First-principles data

monoclinic YSc2Al3N6 [No. 8]; LDA (remark: doubtful: it includes the strain energy of another functional's geometry); energy of formation -1.82 eV/atom
tetragonal rutile tin dioxide; PBE; volume 12.8 Å³/atom; vs experiment: volume = 11.92 Å³/atom (diffraction)
orthorhombic PbSiGe6 [No. 38]; SCAN (remark: doubtful: the k-mesh, or the interpolation on it, may be too coarse); density of states within about 0.2 eV of the Fermi level 0.068 states/eV per atom
cubic Mg3Cu3As4 [No. 215], (001) plane strained biaxially by +3%; PET-OMat-S (machine-learned potential); volume 20.8 Å³/atom
α-silicon nitride [No. 159], (0001) plane strained biaxially by +0.5%; GFN1-xTB (tight binding) (remark: doubtful); hole mass (harmonic mean over directions) 2.507 m_e
trigonal CdHgSTe [No. 156], (0001) plane strained biaxially by -2%; Stillinger-Weber (force field); lowest optical phonon at the zone centre (negative if imaginary) 55.81 cm⁻¹
trigonal Al4Se3S [No. 156]; r2SCAN+rVV10 (remark: without LO-TO splitting); top optical phonon 471 cm-1
rhombohedral Li8HfO6 [No. 148]; WC; calculated band gap 5.36 eV
Si2CGe [P3m1], +3% biaxial strain in the (0001) plane; GFN1-xTB (tight binding); volume 17.3 Å³/atom
Mn2FeNi [P4/mmm], -1.5% biaxial strain in the (100) plane; PBEsol; net moment 1.82 μB/atom
trigonal TiSbI [No. 156], under 1 GPa pressure; r2SCAN+rVV10; lattice constant a 3.827 Å; lattice constant c 6.528 Å; density 5.948 g/cm³; mean distance to the nearest neighbour 2.763 Å; mean distance from the Sb site to its 3 nearest neighbours 2.706 Å
CsCl-type MgAg; PBE; elastic constant C44 48.86 GPa; Poisson's ratio (Hill average) 0.305; longitudinal speed of sound in a polycrystal 4.157 km/s; transverse speed of sound in a polycrystal 2.202 km/s; elastic Debye temperature 276.9 K; vs experiment: C44 = 47.55 GPa (beta', single crystal, 300 K)
cubic PdNiSi [No. 216]; rSCAN; density of states within about 0.2 eV of the Fermi level 0.558 states/eV per atom; mean Fermi velocity 7.239 10⁵ m/s
Ba2YTaF12 [C222]; BLYP (remark: doubtful); mean electron mass 7.18 m_e
InGaS2 [P-6m2]; PBEsol+D3(BJ)-ATM; lowest optical phonon at the zone centre (negative if imaginary) 25.14 cm⁻¹
trigonal BaMg2P2 [No. 164]; PET-OMat-S+D3(BJ) (machine-learned potential); volume 24.5 Å³/atom
monoclinic BaCaMg4P4 [No. 10], (100) plane strained biaxially by +3%; PBEsol; hole mass (harmonic mean over directions) 0.320 m_e; energy relative to the unstrained cell 15.05 meV/atom; mean in-plane stress, positive in tension 3.369 GPa
rhombohedral MgCdSSe [No. 160], uniaxial strain ε = +1.2% along [0001]; HSE06@PBE; calculated smallest direct gap 2.577 eV
NbMoN2 [P-3m1], +1.6% biaxial strain in the (0001) plane; PET-OMat-S (machine-learned potential); volume 10.8 Å³/atom
orthorhombic TiNbCo4Al2 [No. 25]; RPBE; density of states within about 0.2 eV of the Fermi level 0.931 states/eV per atom
Sb4S3SeTe2, isolated sheet, +1.2% in-plane uniaxial strain perpendicular to the shortest lattice vector; LDA (remark: doubtful); ionization energy 5.38 eV
anatase titanium dioxide [No. 141], under 4 GPa pressure; PBEsol (remark: without LO-TO splitting); top optical phonon 636 cm-1; vs experiment: TiO2 (anatase, I41/amd) at ambient pressure: highest zone-centre phonon = 639 cm⁻¹ (powder, Raman)
trigonal Al4Te2SeS [No. 156]; PET-MAD-S 1.6 (machine-learned potential) (remark: doubtful: it includes the strain energy of another functional's geometry); energy of formation -0.64 eV/atom
cubic Si7C [No. 215], in the unit cell of Ge7C; PBE; density of states within about 0.2 eV of the Fermi level 0.055 states/eV per atom
rhombohedral MgZnO2 [No. 160], (0001) plane strained biaxially by +1.6%; PBEsol; strain normal to the (0001) plane -1.188 %
VReS2Te2 [P-6m2]; PBE+D3(BJ); volume 18.7 Å³/atom
monoclinic PtCo3SiGe3 [No. 6]; SevenNet-l3i5 (machine-learned potential); lowest optical phonon at the zone centre (negative if imaginary) 85.71 cm⁻¹
tetragonal Sr2PbSnO6 [No. 123]; PBEsol; density 6.941 g/cm³; mean distance to the nearest neighbour 2.218 Å; lattice constant a 4.147 Å; lattice constant c 8.307 Å; mean distance from the Pb site to its 6 nearest neighbours 2.096 Å
tetragonal ZrGeSi2O8 [No. 82]; PBEsol (remark: without LO-TO splitting); top optical phonon 916 cm-1
trigonal Sn5S7Se3 [No. 156], P3m1 ordered phase, 30% dissimilar pairs; PET-MAD-S 1.6+D3(BJ) (machine-learned potential); volume 23.8 Å³/atom
monoclinic Al3PAsSb [No. 8]; PBE; mean electron mass 0.33 m_e
monoclinic FeNiSi2O6 [No. 15]; r2SCAN; net moment 0.60 μB/atom